First-principles data

Formula	Symmetry	System	Method	Remark	Result	measured
Ge1 Ni1 Ti1	No. 129	-	DFT (PBEsol)	doubtful	ρ_ph(300 K) in the ab plane 38.93 μΩ cm; ρ_ph(300 K) along c 47.99 μΩ cm; e-ph coupling constant 0.145; electron mean free path λ (300 K) 8.733 nm	-
TaSi2C3	P3m1	-1% uniaxial strain along [0001]	AM05	-	cell volume per atom 11.6 Å^3/atom	-
TaPt6Al	P4/mmm	-	PET-OMat-S (machine-learned potential)	-	bulk modulus B_0 235 GPa	-
Ni1 Pb2 Pt1	No. 164	-	HSEsol	-	cell volume per atom 19.6 Å^3/atom	-
GaAl2NP2	Cm	-	PET-MAD-S 1.6 (machine-learned potential)	-	Debye characteristic temperature from elastic data 582.2 K	-
Ba	No. 229	-1.5% biaxial strain in the (001) plane	DFT (r2SCAN)	-	cell volume per atom 64.1 Å^3/atom	unstrained Ba (Im-3m): volume 62.50 Å³/atom (5 K, diffraction)
MgHfPtZn	F-43m	-0.75% biaxial strain in the (001) plane	DFT (r2SCAN)	-	computed bandgap 0.00 eV	-
Br6 In1 Na2 Sb1	No. 146	-	MACE-MPA-0 (machine-learned potential)	-	bulk modulus B_0 15 GPa	-